DFT results

According to r2SCAN+D3(BJ), a two-dimensional crystal of trigonal Zn₃SiSe [P3m1] (1L) has a ΔEf of 0.09 eV atom⁻¹.

According to PBE, the (100) surface of tetragonal Na₂Au [I4/mcm] (thickness t = 7.4 Å) has a surface energy of 0.37 J/m2.

According to LDA, the (112̄0) surface of trigonal HgSiN₂ [P3m1] (thickness t = 4.7 Å) (remark: doubtful: the cells may differ in a second way, such as a distortion that only some of them made, so their differences needn't come from the stated change) has a theoretical min. direct gap of 0.612 eV.

According to PBE+D4, CuZnSSe [P3m1] has an average DOS within approximately ±0.2 eV of the Fermi level of 0.485 states/eV per atom and a Fermi velocity averaged over the Fermi surface of 3.851 10⁵ m/s.

At the r²SCAN level, Ca substituting for La in LaBC [I4mm] (1 in 8) shows a length of lattice vector a of 4.056 Å, a lattice constant c of 6.841 Å, a mean dopant–neighbour distance over the 10 closest atoms of 2.922 Å and a volume change per atom of -1.431 %.

At the r²SCAN level, trigonal ordered Hf₀.₂₅Zr₀.₇₅Mn₂ [P3m1] shows an average DOS within approximately ±0.4 eV of the Fermi level of 0.854 states/eV per atom, a spin polarization near EF of 19.38 % and a largest on-site spin moment of 2.224 μ_B.

According to PBEsol, a neutral Pt vacancy (V_Pt) (site 2 of 2) in tetragonal Fe₁₂Pt₃Pd [I4/mmm] (supercell size: 32 atoms) has an average displacement of first-nearest-neighbor atoms away from the defect site of -0.069 Å and a maximum change in position of a host atom of 0.078 Å.

At the MACE-MPA-0 (machine-learned potential) level, the (010) surface of NaLiY2Se4 [C2/m] (4.1 Å film) shows a surface energy of 0.56 J/m2.

According to PBE+D2, the (101̄0) surface of hexagonal lithium iodide [P6₃mc] (thickness t = 11.9 Å) has an ionization energy of 6.57 eV. Measurements on LiI (Fm-3m) find an ionisation energy of 7.3 eV (photoemission threshold).

At the PBEsol level, the (100) surface of orthorhombic ZrNiSi₂ [Pmn2₁] (thickness t = 3.8 Å) shows a ⟨dNN⟩ of 2.401 Å, a distance between the top and bottom atomic planes of the slab of 2.285 Å and a shortest nearest-neighbor distance of 2.281 Å.

According to r²SCAN, orthorhombic ordered Hf₀.₇₅Ti₀.₂₅N [Pmmm] has an average DOS within approximately ±0.4 eV of the Fermi level of 0.327 states/eV per atom.

According to PBE0@PBE, the (112̄0) surface of wurtzite cadmium telluride [P6₃mc] (thickness t = 11.5 Å) has an ionization energy of 6.18 eV. In experiments on CdTe (F-43m), the ionisation energy is 5.8 eV.

At the LDA level, a two-dimensional crystal of hexagonal indium monotelluride [P6̄m2] (1L) shows a theoretical min. direct gap of 1.754 eV. Experimentally, InTe (P63/mmc) has a band gap of 1.8 eV (film, 2 layers, scanning tunnelling spectroscopy).

At the PBE level, monoclinic Al₄AsP₂Sb [Cm] (remark: doubtful) shows a reciprocal of the direction-averaged inverse hole effective mass of 0.270 m0.

At the PBE level, a neutral Te vacancy (V_Te) (next to 4 Ca and 2 Pb) in tetragonal CaPbTe₂ [P4/mmm] (32-atom cell, chemical potentials of the pure elements) (remark: doubtful) shows a ΔEf of 3.17 eV.

At the RPBE level, a neutral Li interstitial defect (Liᵢ) in monoclinic In₂Ga₂AlP₅ [Cm] (supercell size: 30 atoms) (remark: doubtful) shows a total spin magnetic moment of the cell of 0.004 μ_B and a largest on-site spin moment of 0.000 μ_B.

At the r²SCAN level, a (110) film of CdO (about 9 Å thick, with Mg for the outermost Cd) shows a CBM depth below vacuum of 4.28 eV.

According to PBEsol, the (100) surface of GaAl2N2As [I-4m2] (8.4 Å film) has an average DOS within approximately ±0.2 eV of the Fermi level of 0.092 states/eV per atom.

According to PET-OMat-S (machine-learned potential), tetragonal ordered CoAl₀.₅Ga₀.₅ [P4/mmm] has a cell volume per atom of 11.8 Å3/atom.

At the HSE06@PBE level, the (001) surface of α-cristobalite SiO2 [P43212] (12.0 Å film) shows an ionization energy of 9.28 eV. When SiO2 (amorphous) is measured, the ionisation energy is 9.4 eV.

At the PBE level, the (112̄0) surface of rhombohedral NaCu₄Sb₂ [R3̄m] (thickness t = 10.7 Å) shows a surface energy of 0.59 J/m2.

According to PET-OMAD-S (machine-learned potential), a neutral Ti vacancy in B2 TiRu [Pm-3m] (32-atom cell, Ti-rich) has a ΔEf of 3.52 eV.

At the PBEsol level, the (110) surface of cubic MnZn [Pm3̄m] (thickness t = 6.2 Å) shows a surface energy of 1.90 J/m2.

According to PBE, the (100) surface of C54 titanium disilicide (thickness t = 4.8 Å) has an average DOS within approximately ±0.2 eV of the Fermi level of 0.699 states/eV per atom.

At the PBEsol level, rhombohedral Bi₂MnAlO₆ [R3] (remark: doubtful) shows an average DOS within approximately ±0.4 eV of the Fermi level of 0.222 states/eV per atom and a spin polarization near EF of 98.21 %.

According to BLYP, the (112̄0) surface of trigonal ordered InP₀.₅As₀.₅ [P3m1] (thickness t = 6.3 Å) has an ionization energy of 5.07 eV.

According to LAK, the (100) surface of Ga2AlAsSb2 [Imm2] (8.6 Å film) has a CBM depth below vacuum of 3.97 eV.

According to PBEsol, trigonal MgHg₃S₂O₂ [P3m1] has a mass density of 7.569 g/cm3, a ⟨dNN⟩ of 2.285 Å, a length of lattice vector a of 3.755 Å, a lattice constant c of 12.98 Å, a mean O NN distance of 2.201 Å and a mean S NN distance of 2.479 Å.

At the PBE level, the (001) surface of monoclinic ordered Ge₀.₅Si₀.₅O₂ [P2₁] (thickness t = 7.1 Å) shows a surface energy of 1.45 J/m2.

At the PBE level, a substitutional Zr impurity at the Hf site (Zr_Hf) (next to 6 C) in rhombohedral Hf₄C₃N [R3̄m] (biaxially strained by -0.5% in the (0001) plane ({111} in cubic notation), 6.25% replaced by zirconium) shows a length of lattice vector a of 3.256 Å, a lattice constant c of 32.18 Å, a mean dopant–neighbour distance over the 6 closest atoms of 2.336 Å and a volume change per atom of 0.139 %.

According to r2SCAN+rVV10, a substitutional Ga impurity at the Zn site (Ga_Zn) (site 2 of 2) in trigonal MgHg₃Zn₂O₆ [P3m1] (1 out of 6) has a substitution energy of -1.72 eV.

At the PBE level, the (112̄0) surface of trigonal Ga₃PAs₂ [P3m1] (thickness t = 3.9 Å) shows an ionization energy of 5.37 eV.